crystal, space group, system, functional, remark, result, measured
Ti2TaCo, Ama2, -, GGA-PBEsol, -, mean atomic volume 14.7 Å^3/atom, -
Br3Si, "R-3, #148", -, PBEsol+D3, -, calculated minimum direct energy gap 3.979 eV, -
OSeSn, "P31, #144", "+1% (0001) biaxial strain, out-of-plane dimension fixed", MACE-MPA-0+D3(BJ) (machine-learned potential), -, E(ε) − E(0) 0.821 meV/atom; average in-plane stress (tensile positive) 0.522 GPa, -
4Hb-S2Ta, "P63/mmc, #194", under biaxial strain of +1.5% in the (0001) plane, vdW-DF3-opt1, -, calculated VBM–CBM gap 0.00 eV, -
Lu2O7Si2, "Fd-3m, #227", -, optPBE-vdW, -, effective mass of electrons 1.21 m₀, -
Co2FeHf3, "P-3m1, #164", sheared by +6.75% between the [11-20] and [1-100] axes, GGA-PBEsol, -, total magnetic moment per atom 0.27 μB/atom, -
Co4Fe3Pd, "P-6m2, #187", -, LDA, -, total magnetic moment per atom 1.62 μB/atom, -
F4H2Mg, "C2/m, #12", -, r2SCAN+D3(BJ), without LO-TO splitting, highest Γ-point phonon frequency 2567 1/cm, -
Ge4Si3, "C2/m, #12", at 1 GPa, HSE06, -, calculated VBM–CBM gap 1.09 eV, -
Cu3Sb, Pm-3m, -, PET-OMat-S (machine-learned potential), -, ΔE_f 0.08 eV/atom, Cu3Sb (phase not stated): formation enthalpy = -2.5 kcal/mol (298 K)
HfZrTaS6, P3m1, -, v2-sregTM, -, density of states within about 0.2 eV of the Fermi energy 0.298 states/eV per atom, -
AuMgRuTa, "F-43m, #216", -, r²SCAN, -, calculated VBM–CBM gap 0.00 eV, -
Al2NiRu, "P4/mmm, #123", -, PBEsol+SOC, -, density of states within about 0.2 eV of the Fermi energy 0.349 states/eV per atom, -
Na3VTe4, R3m, -, HSE06, -, ΔE_f -0.67 eV/atom, -
GeNi3Pd2Si3, "Amm2, #38", sheared by +2.4% between the [010] and [100] axes, PET-OMat-S (machine-learned potential), -, E(ε) − E(0) 1.188 meV/atom; τ_shear 1.182 GPa, -
BEuPd3, "Pm-3m, #221", -, r²SCAN, -, ΔE_f -0.53 eV/atom, -
FeO6Sr2Ta, "P4/mmm, #123", under biaxial strain of +3% in the (001) plane, GGA-PBEsol, -, calculated VBM–CBM gap 0.00 eV, "FeO6Sr2Ta (alloy, Pnma): band gap = 2.08 eV (nanostructure, diffuse reflectance)"
Ag3NaS2Se2Zr, "Cmm2, #35", -, AM05, -, median of the optical transition energies 4.760 eV, -
Se3SiYb4, "Cmmm, #65", -, HSE06, -, calculated VBM–CBM gap 0.00 eV, -
BiCoO3, "Pm-3m, #221", -, LDA, -, density of states within about 0.2 eV of the Fermi energy 0.765 states/eV per atom; spin polarisation near the Fermi level -79.08 %; max. atomic spin moment m_s 1.399 Bohr magnetons, "BiCoO3 (tetragonal, P4mm): ordered moment = 2.93 μB (for Co, 300 K)"
ordered MoReS1.5Te2.5, "P3m1, #156", at 0.5 GPa, HSE06, -, calculated VBM–CBM gap 0.00 eV, -
N2Sc3Sn, "P63/mmc, #194", -, r2SCAN+D3(BJ), -, density of states within about 0.4 eV of the Fermi energy 0.237 states/eV per atom, -
Ge5Pb3, "R3m, #160", -, GGA-PBEsol, -, ΔE_f 0.20 eV/atom, -
C4H9NSe3, "P212121, #19", -, DD-PBE0, -, calculated minimum direct energy gap 2.789 eV, -
Ge3Sc2Se3Te3, "R3m, #160", -, rev-vdW-DF2, -, ΔE_f -0.79 eV/atom, -
chalcopyrite-type CuN2P, -, under biaxial strain of +2.4% in the (001) plane, GGA-PBEsol, -, median of the optical transition energies 7.173 eV; E(ε) − E(0) 8.553 meV/atom; average in-plane stress (tensile positive) 6.292 GPa, -
In5Ga3P4As4, Cm, -, B3LYP, -, calculated minimum direct energy gap 1.324 eV, -
Hf2Ir6Sc3Zr, "Cmmm, #65", -, GGA-PBEsol, -, ΔE_f -0.95 eV/atom, -
Au3C6KN6Ni, "P312, #149", -, r2SCAN+rVV10, -, calculated VBM–CBM gap 2.18 eV, -
MgHg2ZnO4, Pmm2, -, r2SCAN+D4, -, density of states within about 0.2 eV of the Fermi energy 0.103 states/eV per atom, -
ordered NaTlAs0.75P0.25, "P1, #1", -, GGA-PBEsol, -, ΔE_f -0.14 eV/atom, -
C6H3F3, "C2/c, #15", -, rVV10, -, mean atomic volume 10.7 Å^3/atom, "volume = 11.65 Å³/atom (233 K, diffraction)"